Calculated properties

| Formula | Symmetry | Case | Theory | Remark | Result | experiment |
|---|---|---|---|---|---|---|
| USn₂ | Cmmm | - | TASK | - | density of states within about 0.2 eV of the Fermi level 0.968 states/eV per atom; spin polarisation near the Fermi level 58.53 %; largest spin moment on one atom 2.646 μB | ordered moment = 1.56 μB (for U, 1.5 K, neutron powder diffraction) |
| C₆H₁₈SSi₂ | C2/c | at 6 GPa | HSE06+D3 | - | calculated band gap 6.2 eV | - |
| ZnGaNO | Pca2₁ | - | r2SCAN | - | volume 12 Å³/atom | - |
| FrAgSnCl₂F₄ | C2 | (001) biaxial strain, ε = +0.8% | r2SCAN+rVV10 | - | energy relative to the unstrained cell 0.324 meV/atom; mean in-plane stress, positive in tension 0.245 GPa | - |
| Ti8Ir | I4/mmm | at 12 GPa | SOGGA11 | - | volume 16 Å³/atom | - |
| W₂PtAl₃ | R-3m | - | MACE-MPA-0 (machine-learned potential) | - | lowest optical phonon at the zone centre (negative if imaginary) -82.53 cm⁻¹ | - |
| wurtzite GaP | P6₃mc | +1.12% shear, axes [1-100] and [11-20] | GFN1-xTB (tight binding) | - | energy relative to the unstrained cell 0.339 meV/atom; shear stress 0.438 GPa | - |
| Ga₄Al₂As₃Sb₃ | P3m1 | - | r2SCAN | - | lattice constant a 4.184 Å; lattice constant c 20.53 Å; density 4.924 g/cm³; mean distance to the nearest neighbour 2.519 Å; shortest distance from Ga to its first shell of neighbours 2.450 Å; longest distance from Ga to its first shell of neighbours 2.653 Å | - |
| NiRu | Pm-3m | - | r2SCAN | - | volume 12 Å³/atom | - |
| In2S3 | Cc | - | mBEEF | - | hole mass (harmonic mean over directions) 1.196 m_e | - |
| C₁₄H₁₂N₂O₄ | P-1 | - | HSE06+D3(BJ) | doubtful | hole mass (harmonic mean over directions) 3.520 m_e | - |
| BaAu2HfS4 | I222 | - | r2SCAN | - | volume 26 Å³/atom | - |
| ScInSe2 | R-3m | - | HSE06 | - | volume 26 Å³/atom | - |
| C₂HgN₂ | I-42d | - | RS-DDH | - | calculated band gap 8.1 eV | - |
| Co5B2 | C2/c | - | HSE12s | doubtful: the cell isn't fully relaxed | volume 10 Å³/atom | - |
| TiMoSeTe3 | P-6m2 | - | r2SCAN+rVV10 | - | volume 25 Å³/atom | - |